DFT results

CO2 [Pbcn], at 3 GPa by DD-r2SCANH -> theoretical band gap 11.7 eV
Zr₂CrMnCo₂ [#63], -1.5% biaxial strain in the (100) plane by SevenNet-l3i5 (machine-learned potential) -> volume 14 Å³/atom
ReVS2Se2 [P-6m2], on the lattice of ZrVS2Se2 by r2SCAN+rVV10 -> theoretical band gap 0.0 eV
Ge₄Se₃Te [#6], +1.6% uniaxial strain along [010] by optPBE-vdW (remark: doubtful) -> mean electron effective mass 0.23 m_e
InBi₂Te₄ [#166], R-3m order with 20% unlike pairs by r2SCAN+D3(BJ) -> formation energy -0.3 eV/atom
In₈Al₂P₈BiSb [#6], -2% biaxial strain in the (010) plane by HSE06 -> theoretical band gap 0.6 eV
ζ′-Au₅Sn, +1.5% biaxial strain in the (0001) plane by PET-OMat-S (machine-learned potential) -> volume 19 Å³/atom; vs measured: unstrained Au5Sn (R32): volume 17.88 Å³/atom (diffraction)
Ru₂PtAgAl₆ [#38] by BEEF-vdW -> theoretical band gap 0.0 eV